Task: estimate the PBE result for a 2D form of GeSe (biaxial strain ε$_∥$ = +3%) (remark: without LO-TO splitting).
Answer: highest zone-center phonon 238 cm-1

Task: estimate the PBE0@PBE result for the cadmium tin oxide CdSnO$_2$ (P4mm) (remark: doubtful: the step to a band edge, which was taken from another method's bands, may not hold here).
Answer: calculated smallest direct gap 1.980 eV

Task: estimate the LDA result for the calcium lanthanum titanium oxide CaLa$_2$TiO$_6$ (P2$_1$/c).
Answer: formation energy -3.60 eV/atom

Q: What does RPBE give for ordered Ta$_{0.25}$Nb$_{0.75}$C (Cmmm) (remark: doubtful: it includes the strain energy of another functional's geometry)?
A: The formation energy is -0.64 eV/atom.

Task: estimate the PBE+D3(BJ) result for intermetallic Au$_3$Ag$_4$In$_5$ (P3m1) (+1% biaxial strain parallel to (0001)).
Answer: volume 20.4 Å³/atom

Q: What does LDA give for Al$_4$NP$_3$ (P$\bar{4}$3m) (remark: without LO-TO splitting)?
A: The highest zone-center phonon is 526 cm-1.

Q: What does GW (G₀W₀@PBE) give for the sodium chloride NaCl (Fm$\bar{3}$m) (lattice fixed to that of NaBr)?
A: The calculated band gap is 7.45 eV.
Experiment gives unstrained NaCl (Fm-3m) a band gap of 8.5 eV.

Q: What does PBE give for Hf3ZrO8 (Amm2) (+1% uniaxial strain along [001], other dimensions held)?
A: The mean distance to the nearest neighbour is 2.063 Å, the shortest distance from O to its first shell of neighbours is 2.058 Å and the longest distance from O to its first shell of neighbours is 2.076 Å.

Task: estimate the PBEsol result for double perovskite MgMoO$_6$Sr$_2$ (I4/m) (under uniaxial strain of +2.4% in the [100] direction, other dimensions fixed).
Answer: calculated smallest direct gap 2.223 eV
Experimentally, unstrained MgMoO6Sr2 (I4/m) has a band gap of 2.7 eV (powder, diffuse reflectance).

Q: What does PET-OMAD-S (machine-learned potential) give for ordered PbZr$_{0.5}$Ti$_{0.5}$O$_3$ (I4mm) (-2% biaxial strain parallel to (100))?
A: The energy relative to the unstrained cell is 7.020 meV/atom and the mean in-plane stress, positive in tension is -4.413 GPa.

Q: What does PBEsol give for SrZrO3 (P4/mbm)?
A: The volume is 13.7 Å³/atom.
Experiment gives SrZrO3 (Pnma) a volume of 13.79 Å³/atom (diffraction).

Q: What does PET-OMat-S (machine-learned potential) give for Ge2SbPO (Cm) (-0.75% biaxial strain in the (100) plane)?
A: The volume is 23.5 Å³/atom.

Q: What does PBE+D3(BJ) give for InGaS2 (P-6m2) (remark: without LO-TO splitting)?
A: The highest zone-center phonon is 333 cm-1.

Q: What does SevenNet-l3i5 (machine-learned potential) give for BCSi$_4$Ti$_{12}$ (P$\bar{6}$2m)?
A: The volume is 14.5 Å³/atom.

Task: estimate the PW91 result for the indium aluminum nitride In$_2$AlN$_3$ (Cmc2$_1$).
Answer: volume 14.0 Å³/atom

Q: What does PBE give for ThCr2Si2-type Pd$_2$Sb$_2$Sr (I4/mmm)?
A: The volume is 24.3 Å³/atom.

Q: What does PBEsol give for ordered CdSe$_{0.2}$Te$_{0.8}$ (I$\bar{4}$) (+3% [110] uniaxial strain)?
A: The electron effective mass is 0.05 m_e.

Task: estimate the PBE result for the niobium zirconium oxide NbZrO$_4$ (P4/nbm) (remark: doubtful).
Answer: density of states within about 0.4 eV of the Fermi level 0.568 states/eV per atom

Task: estimate the r2SCAN+D3(BJ)-ATM result for PNbO4 (Cmcm).
Answer: bulk modulus 149 GPa

Q: What does PET-MAD-S 1.6 (machine-learned potential) give for the magnesium cobalt oxide MgCo$_2$O$_4$ (Pmmn)?
A: The volume is 9.5 Å³/atom.

Q: What does r2SCAN+rVV10 give for HfSn2Se6 (P-3m1) (on the lattice of HfPt2Se6) (remark: doubtful: the gap is so narrow that the bands may be crossed or inverted)?
A: The calculated smallest direct gap is 0.955 eV.

Q: What does PBEsol give for rhombohedral BaO$_3$Ti?
A: The volume is 12.8 Å³/atom.
In experiments on it, the volume is 12.83 Å³/atom (diffraction).

Task: estimate the PET-MAD-S 1.6 (machine-learned potential) result for O$_6$PbSnSrTi (R3m) (-0.75% [0001] uniaxial strain).
Answer: volume 12.7 Å³/atom

Task: estimate the PET-OMAD-S (machine-learned potential) result for hexagonal SeZn (-1.2% biaxial strain parallel to (10$\bar{1}$0)) (remark: without LO-TO splitting).
Answer: highest zone-center phonon 222 cm-1
Experiment gives unstrained SeZn (zinc blende, F-43m) a highest zone-centre phonon of 205 cm⁻¹ (powder, 300 K, Raman scattering).

Task: estimate the GW (G₀W₀@PBE) result for ordered Sc$_{0.5}$Al$_{0.5}$N (P3m1) (lattice fixed to that of GaAlN$_2$).
Answer: calculated band gap 4.15 eV

Q: What does PBE give for intermetallic NbIr (P4/mmm)?
A: The lattice constant a is 2.871 Å, the lattice constant c is 3.891 Å, the density is 14.76 g/cm³ and the mean distance to the nearest neighbour is 2.812 Å.
In the lab, NbIr (P4/mmm) shows a = 2.85, c = 3.861 Å (diffraction) and a density of 15.2 g/cm³ (L1_0).

Task: estimate the PBEsol result for In2GeHfO7 (Cm) (-1.5% biaxial strain in the (001) plane).
Answer: volume 13.8 Å³/atom

Task: estimate the SevenNet-0 (machine-learned potential) result for In2O3 (Pbca).
Answer: volume 13.1 Å³/atom
When In2O3 (R-3c) is measured, the volume is 12.61 Å³/atom (diffraction).

Q: What does PET-OMat-S (machine-learned potential) give for AgInSn2 (P-6m2) (-1% uniaxial strain along [11-20])?
A: The energy relative to the unstrained cell is -0.085 meV/atom and the uniaxial stress, positive in tension is 0.084 GPa.

Q: What does MACE-MPA-0 (machine-learned potential) give for SSbScTe$_2$ (Pm)?
A: The shear modulus (Hill average) is 12.51 GPa, the Young's modulus (Hill average) is 31.68 GPa, the Poisson's ratio (Hill average) is 0.266, the longitudinal speed of sound in a polycrystal is 2.822 km/s, the transverse speed of sound in a polycrystal is 1.593 km/s and the elastic Debye temperature is 168.7 K.

Q: What does r2SCAN give for the sodium thallium fluoride Na$_3$TlF$_6$ (Fm$\bar{3}$m)?
A: The electron effective mass is 0.66 m_e.

Task: estimate the SCAN result for the manganese cobalt boride MnCo$_2$B (Pnma).
Answer: calculated band gap 0.00 eV